Formula	Space group	Case	Functional	Result	expt.
BaGa4	I4/mmm	La_Ba defect, 1/5 substitution	r²SCAN	lattice constant a 4.546 Å; lattice constant c 10.61 Å; mean distance between the dopant and its 16 nearest neighbours 3.454 Å; ΔV_atom/V_atom -2.033 %	-
shandite-type Pd3Tl2S2	-	-	r²SCAN	lattice constant a 5.882 Å; lattice constant c 14.18 Å	-
BaGa2B2O7	Cmcm	-	HSE	lattice constant a 11.78 Å; b 8.697 Å; lattice constant c 5.848 Å	a = 11.743, b = 8.708, c = 5.804 Å (X-ray powder diffraction, on the paper's own axes)
fergusonite CaMoO4	-	Re_Mo defect, 1/4 substitution	HSE	lattice constant a 5.242 Å; lattice constant c 11.48 Å; mean distance between the dopant and its 4 nearest neighbours 1.777 Å; ΔV_atom/V_atom 0.221 %	-
triclinic CaSi2O5	-	Ga_Si defect (site 5 of 5), 1/8 substitution	HSE	lattice constant a 6.584 Å; b 7.243 Å; lattice constant c 7.667 Å; mean distance between the dopant and its 4 nearest neighbours 1.829 Å; ΔV_atom/V_atom 2.272 %	-
Na4RuH6	R-3c	Fe_Ru defect, 1/4 substitution	r²SCAN	lattice constant a 8.997 Å; lattice constant c 11.20 Å; mean distance between the dopant and its 6 nearest neighbours 1.651 Å; ΔV_atom/V_atom -1.616 %	-
VRuCoSi3	R3m	Pt substituting for Ru, 1 in 4	r²SCAN	lattice constant a 3.856 Å; lattice constant c 19.66 Å; mean distance between the dopant and its 8 nearest neighbours 2.487 Å; ΔV_atom/V_atom 0.730 %	-
Al3B3P4As2	P3m1	-	r²SCAN	lattice constant a 3.585 Å; lattice constant c 18.04 Å	-
Hf4C3	R-3m	-	r²SCAN	lattice constant a 3.290 Å; lattice constant c 31.86 Å; density 12.51 g/cm^3; average distance from each atom to its closest neighbor 2.263 Å; closest atom–atom distance 2.236 Å	-
alpha-WO3	P4/ncc	Sc_W defect, 1/8 substitution	r²SCAN	lattice constant a 5.344 Å; lattice constant c 8.031 Å; mean distance between the dopant and its 5 nearest neighbours 2.030 Å; ΔV_atom/V_atom 5.894 %	-
Cd3ZnSe2Te2	R3m	-	r²SCAN	lattice constant a 4.407 Å; lattice constant c 43.27 Å	-
RhSbSe	P213	Ge substituting for Sb, 1 in 16	r²SCAN	lattice constant a 6.210 Å; mean distance between the dopant and its 4 nearest neighbours 2.539 Å; ΔV_atom/V_atom -0.646 %	-